{"formula": "lithium iron dioxide", "sg": "I4_1/amd", "xc": "DFT (PBEsol)", "volume per atom [A^3/atom]": 8.9}
{"formula": "HfVO4", "sg": "P21", "case": "+3% biaxial strain in the (010) plane", "xc": "PET-OMat-S (machine-learned potential)", "volume per atom [A^3/atom]": 11.8}
{"formula": "LaBCO", "sg": "Pmmm", "case": "biaxially strained by -1% in the (001) plane", "xc": "PET-MAD-S 1.6 (machine-learned potential)", "volume per atom [A^3/atom]": 13.6}
{"formula": "SrRh2P2", "sg": "I4/mmm", "xc": "DFT (PBEsol)", "volume per atom [A^3/atom]": 17.9}
{"formula": "NbNO", "sg": "I4_1md", "case": "biaxially strained by +3% in the (001) plane", "xc": "DFT (PBE)", "volume per atom [A^3/atom]": 13.7, "experiment": "unstrained NbNO (P21/c): volume 10.65 Å³/atom (diffraction)"}
{"formula": "Fe6Co5Mn", "sg": "Pmmm", "xc": "DFT (PBEsol)", "volume per atom [A^3/atom]": 11.0}
{"formula": "rock-salt hafnium(IV) carbide", "sg": "Fm-3m", "xc": "PET-OMAD-S (machine-learned potential)", "volume per atom [A^3/atom]": 12.2}
{"formula": "Fe2CoNi", "sg": "P4/mmm", "xc": "DFT (PBEsol)", "volume per atom [A^3/atom]": 11.0}
{"formula": "zinc-blende aluminium antimonide", "xc": "PET-OMAD-S (machine-learned potential)", "volume per atom [A^3/atom]": 29.2, "experiment": "volume 28.86 Å³/atom (diffraction)"}
{"formula": "SnSi5C6", "sg": "R3", "case": "biaxially strained by +0.8% in the (0001) plane", "xc": "DFT (PBEsol)", "volume per atom [A^3/atom]": 11.3}
{"formula": "fcc calcium metal", "sg": "Fm-3m", "case": "at 8 GPa", "xc": "PET-OMAD-S (machine-learned potential)", "volume per atom [A^3/atom]": 30.2, "experiment": "Ca (Fm-3m) at ambient pressure: volume 43.93 Å³/atom (298 K, diffraction)"}
{"formula": "Li2IrReO6", "sg": "R3", "case": "biaxially strained by +1% in the (0001) plane", "xc": "DFT (PBEsol)", "volume per atom [A^3/atom]": 9.9}
{"formula": "GeSiCSn", "sg": "R3m", "case": "-1% [0001] uniaxial strain", "xc": "DFT (PBEsol)", "volume per atom [A^3/atom]": 18.3}
{"formula": "CuInSe2", "sg": "P3m1", "xc": "DFT (PBEsol)", "volume per atom [A^3/atom]": 24.1, "experiment": "CuInSe2 (I-42d): volume 24.29 Å³/atom (diffraction)"}
{"formula": "sodium antimony hexafluoride", "sg": "Fm-3m", "xc": "PET-OMAD-S+D3(BJ) (machine-learned potential)", "volume per atom [A^3/atom]": 18.2, "experiment": "volume 17.13 Å³/atom (diffraction)"}
{"formula": "Ge2SiC", "sg": "P-6m2", "case": "at 1 GPa", "xc": "GFN1-xTB (tight binding)", "volume per atom [A^3/atom]": 23.8}
{"formula": "Cd2ZnTe3", "sg": "I-4m2", "case": "at 4 GPa", "xc": "BLYP", "volume per atom [A^3/atom]": 33.0}
{"formula": "ZrSiO4", "sg": "P21", "xc": "MACE-MPA-0 (machine-learned potential)", "volume per atom [A^3/atom]": 17.9, "experiment": "ZrSiO4 (I41/amd): volume 10.90 Å³/atom (diffraction)"}
{"formula": "AgTaS3", "sg": "R3c", "xc": "DFT (PBEsol)", "volume per atom [A^3/atom]": 19.6, "experiment": "AgTaS3 (Cmc21): volume 18.39 Å³/atom (diffraction)"}
{"formula": "TaIrSi2", "sg": "Pmn2_1", "case": "biaxially strained by +3% in the (001) plane", "xc": "PET-OMat-S (machine-learned potential)", "volume per atom [A^3/atom]": 15.0}
{"formula": "In4Ga3AlN8", "sg": "P3m1", "case": "-0.5% biaxial strain in the (11-20) plane", "xc": "DFT (PBEsol)", "volume per atom [A^3/atom]": 13.2}
{"formula": "lanthanum hexaboride", "sg": "Pm-3m", "xc": "MACE-MPA-0 (machine-learned potential)", "volume per atom [A^3/atom]": 10.4, "experiment": "volume 10.26 Å³/atom (diffraction)"}
{"formula": "CoNi2Si6", "sg": "Immm", "xc": "PET-OMat-S (machine-learned potential)", "volume per atom [A^3/atom]": 13.0}
{"formula": "Ca3Hf3Cd2C2", "sg": "P-4m2", "case": "biaxially strained by -3% in the (001) plane", "xc": "DFT (r2SCAN)", "volume per atom [A^3/atom]": 20.5}